Calculated properties

At the DFT (r2SCAN) level, Cd_Pd (next to 3 Ag and 9 Pd) in Pd6Ag2Cu3 in R-3m, no. 166 (x_Cd = 16.7%) shows a lattice parameter a of 2.802 angstrom, an average nearest-neighbor distance at the 12-coordinate dopant site of 2.859 angstrom and a lattice volume change on a per-atom basis of 2.966 %.
According to DFT (PBEsol), the (100) face of AuCu2NiSn2 in C2/m, no. 12 (thickness t = 6.5 Å) (remark: doubtful) has a density of states N(E) averaged over approximately EF ± 0.2 eV of 0.602 states/eV per atom.
At the DFT (PBEsol) level, the (110) face of CaZn2Al2 in P4/nmm, no. 129 (thickness t = 6.2 Å) shows a surface formation energy of 1.14 J/m2.
According to DFT (LDA), an ultrathin sheet of ZrNb2Te6 in C2/m, no. 12 (1L nanosheet) has a calculated Eg of 0.00 eV.
At the DFT (r2SCAN) level, the (110) surface of ScNiCu in I4mm (4.5 Å film) shows a surface formation energy of 1.23 J/m2.
At the HSE12 level, the (100) face of Zr2PdAl2 in P4/mbm, no. 127 (thickness t = 19.4 Å) shows a density of states N(E) averaged over approximately EF ± 0.2 eV of 0.205 states/eV per atom.
At the DFT (PBEsol) level, Si substituting for P (site 1 of 3) in In7N3P3As in Cm (1 in 6) (remark: doubtful: it relaxed to a cell whose proportions differ from the given one's by over 8%) shows a density of states N(E) averaged over approximately EF ± 0.4 eV of 0.096 states/eV per atom.
At the DFT (r2SCAN) level, Mo_Ge in rutile germanium oxide (sublattice concentration 1/16) shows a calculated widest gap in the density of states around EF of 0.854 eV and a calculated ε(lowest unoccupied) − ε(highest occupied) of 0.535 eV. In the lab, undoped GeO2 (rutile, P42/mnm) shows a band gap of 4.68 eV (10 K, optical absorption).
At the HSEsol level, the (11-20) face of LaAu2ZnGa2 in P-3m1, no. 164 (thickness t = 4.4 Å) shows a calculated Eg of 0.00 eV.
According to TM, the (110) surface of ZrRuSb in F-43m (6.6 Å film) has a density of states N(E) averaged over approximately EF ± 0.2 eV of 1.150 states/eV per atom.
At the rSCAN level, Hg2MgBe2Se3Te2 in Cm, no. 8 shows a CBM effective mass of 0.13 m0.
According to r²SCAN+SOC, Pb substituting for As in lautite (CuAsS) in Pnma (1 in 16) has a density of states N(E) averaged over approximately EF ± 0.4 eV of 0.154 states/eV per atom.